First-principles data

* LaAlO$_{3}$ [I4/mcm, #140], +2% uniaxial strain along [001]: DFT (PBE) lattice parameter a 5.366 Å, lattice parameter c 7.838 Å, crystallographic density D$_{x}$ 6.296 g/cm^3, average nearest-neighbor distance 2.051 Å, minimum first-shell distance around O 1.917 Å, maximum distance from O to its first-shell neighbors 1.960 Å; vs experiment: unstrained LaAlO3 (pseudocubic perovskite, R-3c): density 6.51 g/cm³ (single crystal, 298 K)
* Ba$_{3}$SrTaNbS$_{9}$ [P3m1, #156]: HSE06@PBE calculated smallest direct gap 1.526 eV
* epsilon-GaTe [P$\bar{6}$m2, #187]: DFT (LDA) (remark: doubtful: the gap is so narrow that the bands may be crossed or inverted) calculated smallest direct gap 0.425 eV; vs experiment: GaTe (P63/mmc): smallest direct gap 1.45 eV (film, optical transmission)
* Al$_{4}$HfC$_{4}$ [P$\bar{3}$m1, #164], on the lattice of Al4TiC4: rev-vdW-DF2 calculated band gap 0.0 eV